Calculated properties

Formula, Symmetry, Case, experiment, Method, Remark, Calculated band gap Eg [eV]
GaGeO3, P-31m, -, -, DD-RSH-CAM, -, 5.22
RbLi2Sb, R-3m, -, -, sX-LDA, -, 0.77
In3NPAs, P3m1, at 4 gigapascals, -, r2SCAN, -, 0.00
YScIn2N4, C2/m, under biaxial strain of -2.4% in the (001) plane, -, DD-PBE0, -, 2.87
Ac2SeSBr2, P-4m2, -, -, HSE12, -, 4.11
SO2, Aea2, -, -, HISS+SOC, -, 4.90
BiTeS2, C2, -, -, HISS, -, 1.25
LuCoPO, P4/nmm, under biaxial strain of +0.75% in the (001) plane, -, PBEsol+DMFT, -, 0.00
AgCuNiSnTe4, I-4, -, -, EV93, -, 0.00
low quartz (SiO2), -, at 3 gigapascals, "SiO2 (quartz, P3121) at ambient pressure: band gap 9.0 eV (approximate)", HSE06, -, 7.96
Al3B2N4Sb, R3m, -, -, r2SCAN, -, 0.00
TaW, Pmm2, -, -, HISS, -, 0.00
In2Ga3AlSb6, P3m1, -, -, LDA, -, 0.00
chalcopyrite-type ZnSiP2, -, at 10 gigapascals, "ZnSiP2 (chalcopyrite, I-42d): band gap 2.1 eV (earlier experiments on single crystals)", LDA, -, 1.06
PbTiO3, P21/m, "+3% biaxial strain in the (100) plane, other dimensions held", -, r2SCAN, -, 3.42
SrAuO2, C2/m, -, -, PBEsol, -, 1.42
ordered Al0.5In0.25Ga0.25P0.25Sb0.75, Amm2, -, -, HISS+SOC, doubtful: so small a gap may close between the k-points, 0.06
ZrTi2Al2, P4/mbm, -, -, r2SCAN, -, 0.00
KNa3C4N4, Fmm2, -, -, MS2, -, 5.79
monoclinic AgCNS, -, at 16 gigapascals, "AgCNS (C2/c): band gap 3.4 eV (powder, nanostructure, diffuse reflectance)", r2SCAN, -, 1.93
1T-Gd2CCl2, -, -, "band gap 0.39 eV (layered trigonal MXene-type, powder, UV-vis-NIR diffuse reflectance)", HISS, -, 1.30
PtNi, R-3m, -0.5% biaxial strain in the (11-20) plane, "unstrained Pt0.5Ni0.5 (alloy, disordered fcc, Fm-3m): band gap 0 eV (a metal, no gap)", PBEsol, -, 0.00
Y3ScO6, R-3, uniaxial strain ∥ [11-20]: +2%, -, PBEsol, -, 4.55
Ba2SrS3, Immm, -, -, DD-PBE0, -, 3.75